According to r2SCAN shifted to the HSE06 gap, MgSnP2O7 [P-1] has a direct absorption onset at α = 1 μm⁻¹ of 5.00 eV, a theoretical offset of the absorption onset above the band gap of 0.19 eV, a direct absorption onset at α = 10 μm⁻¹ of 5.22 eV, a direct absorption coefficient at 589 nm of 0.00 per μm and a theoretical maximum power conversion efficiency of a 0.5 μm thick solar cell from direct absorption of 0.0 %.
At the r²SCAN level, La8Ga2Ti2O19 [Pm] shows a D_calc of 5.54 g/cc.
In the lab, RbH2PO4 (P21/c) shows a volume of 13.69 Å³/atom (diffraction). At the r²SCAN level, monoclinic RbH₂PO₄ [P2₁/c, No. 14] shows a cell volume per atom of 13.3 Å^3/atom.
According to r2SCAN+rVV10, N₂H₈PuCl₆ [Fm3̄m, No. 225] has a formation energy from the elements of -1.13 eV per atom.
According to r2SCAN+U, MnCdNa₂Cl₆ [R3, No. 146] has a net spin moment of 0.00 μB per atom.
According to r²SCAN, SnGa₉Y₂ [P4/mmm, No. 123] has an imaginary dielectric function ε2 (interband only) at 0.5 eV of 155, an imaginary dielectric function ε2 (interband only) at 0.75 eV of 117, an imaginary dielectric function ε2 (interband only) at 1 eV of 75, an imaginary dielectric function ε2 (interband only) at 1.25 eV of 73, an imaginary dielectric function ε2 (interband only) at 1.5 eV of 57 and an imaginary dielectric function ε2 (interband only) at 2 eV of 29.
At the r²SCAN level, La4NiRh2 [Fdd2] shows a resistivity × MFP, worst axis of 50.0 ×10⁻¹⁶ Ω m².
At the r²SCAN level, Ir3Te4S2 [C2/m] shows an imaginary dielectric function ε2 (interband only) at 0.5 eV of 0.28, an imaginary dielectric function ε2 (interband only) at 0.75 eV of 11, an imaginary dielectric function ε2 (interband only) at 1 eV of 20, an imaginary dielectric function ε2 (interband only) at 1.25 eV of 15, an imaginary dielectric function ε2 (interband only) at 1.5 eV of 13 and an imaginary dielectric function ε2 (interband only) at 2 eV of 15.
According to r²SCAN, Mg2FePd9 [P4/mmm] has a normalized volume derivative of the magnetic moment, (V/M)(dM/dV) of 0.43 and a bulk modulus of 154 GPa.
According to r²SCAN, SnPdLi₄O₆ [C2, No. 5] has an electron effective mass of 2.20 m_0.
According to r²SCAN, NiPt3Ag2 [P-3m1] has an optical dielectric constant (real part, 633 nm) of -11 and an ε2 at 633 nm of 15.
According to r²SCAN, TbMn2 [Cmcm] has a bare plasma frequency ωpl of 2.32 eV, a Fermi velocity vF (rms) of 2.21 ×10⁵ m/s, a ρλ of 21.8 ×10⁻¹⁶ Ω m², a smallest principal plasma frequency of 1.86 eV, a largest principal plasma frequency of 2.89 eV and a resistivity scaling figure of merit ρλ for the best axis of 14.8 ×10⁻¹⁶ Ω m².